According to a Pourbaix diagram (r²SCAN, with tabulated energies of ions and oxides), orthorhombic CoSe₂ [No. 61] has a largest share of its atoms other than O and H that dissolve or leave as gas at pH 0 from −0.2 to 0.2 V of 100 %, a volume of the solids with oxygen that it turns into where it is least stable at pH 0 from −0.2 to 0.2 V, over its own of 0.00 and a largest driving force to decompose in water at pH 0 from −0.2 to 0.2 V of 0.24 eV per atom.
At the a Pourbaix diagram (r²SCAN, with tabulated energies of ions and oxides) level, CoS2 [Pa-3] shows a largest share of its atoms other than O and H that dissolve or leave as gas at pH 0 from −0.2 to 0.2 V of 100 %, a volume of the solids with oxygen that it turns into where it is least stable at pH 0 from −0.2 to 0.2 V, over its own of 0.00 and a largest driving force to decompose in water at pH 0 from −0.2 to 0.2 V of 0.38 eV per atom.
According to a Pourbaix diagram (r²SCAN, with tabulated energies of ions and oxides), tetragonal Fe₂₄AsS₂₃ [No. 99] has a largest share of its atoms other than O and H that dissolve or leave as gas at pH 0 from −0.2 to 0.2 V of 100 %, a volume of the solids with oxygen that it turns into where it is least stable at pH 0 from −0.2 to 0.2 V, over its own of 0.00 and a largest driving force to decompose in water at pH 0 from −0.2 to 0.2 V of 0.44 eV per atom.
According to a Pourbaix diagram (r²SCAN, with tabulated energies of ions and oxides), safflorite (CoAs₂) [No. 58] has a largest share of its atoms other than O and H that dissolve or leave as gas at pH 0 from −0.2 to 0.2 V of 100 %, a volume of the solids with oxygen that it turns into where it is least stable at pH 0 from −0.2 to 0.2 V, over its own of 0.00 and a largest driving force to decompose in water at pH 0 from −0.2 to 0.2 V of 0.47 eV per atom.